DFT results

crystal  space group  case  functional  remark  result  experimental value
ordered BiSeI$_{0.25}$Br$_{0.5}$Cl$_{0.25}$  Cm, #8  -  r²SCAN+D3(BJ)  -  mass density 6.208 g/cm^3; mean distance to the closest neighbouring atom 2.894 Å; a 12.96 Å; lattice constant b 8.287 Å; c 9.720 Å; β (conventional cell) 130.9 °  -
NiAgCu$_3$  Imm2, #44  -  EAM (force field)  -  incompressibility 119 GPa  -
BaScGeF  P4/nmm  on the lattice of BaAlGeF  HSE06  without LO-TO splitting  highest Γ-point phonon frequency 311 cm-1  -
LiHfRhPb  F-43m, #216  -  HSE06  -  calculated smallest direct gap 2.158 eV; orientationally averaged effective hole mass (harmonic average) 0.454 m_e  -
Ga3NPAs  Imm2  -  PBEsol  -  Voigt–Reuss–Hill shear modulus 54.14 GPa; VRH Young's modulus 137.0 GPa; Poisson's ratio (Hill) 0.265; empirical-model Hv 8.175 GPa; longitudinal acoustic velocity (polycrystalline average) 5.717 km s⁻¹; speed of sound (shear waves, polycrystal) 3.231 km s⁻¹  -
TaNb$_3$Mo$_3$Al  R3, #146  -  PBEsol  -  lowest optical-branch frequency at the BZ center (negative for an imaginary mode) 121.4 cm-1; phonon-limited in-plane resistivity ρ$_{ab}$ at 300 K 45.43 μΩ-cm; phonon-limited electrical resistivity ρ$_c$ at 300 K 43.91 μΩ-cm; λ 0.492; electron mean free path at 300 K 3.767 nm  -
FrK$_3$F$_4$  Cmmm, #65  -  PBEsol  -  average volume per atom 21.2 Å^3/atom  -
VW$_2$C$_2$  Immm, #71  -  HSE06  -  lowest optical-branch frequency at the BZ center (negative for an imaginary mode) 146.2 cm-1  -
V$_8$Au  I4/mmm, #139  -1% biaxial strain in the (001) plane  r²SCAN+SOC  -  near-Fermi-level density of states (DOS, window half-width ≈ 0.2 eV) 0.948 states/eV per atom  -
GaPO$_4$  I-4, #82  -  GLLB-SC  -  calculated bandgap energy 8.63 eV  GaPO4 (P3121): band gap = 7.1 eV
ordered WSe$_{1.5}$Te$_{0.5}$  P-6m2, #187  -  LDA  doubtful: it includes the strain energy of another functional's geometry  enthalpy of formation -0.41 eV per atom  -
As$_2$Se$_3$  Pnma, #62  on the lattice of As2S3  PET-OMat-S+D3(BJ) (machine-learned potential)  -  lowest optical-branch frequency at the BZ center (negative for an imaginary mode) 17.02 cm-1  -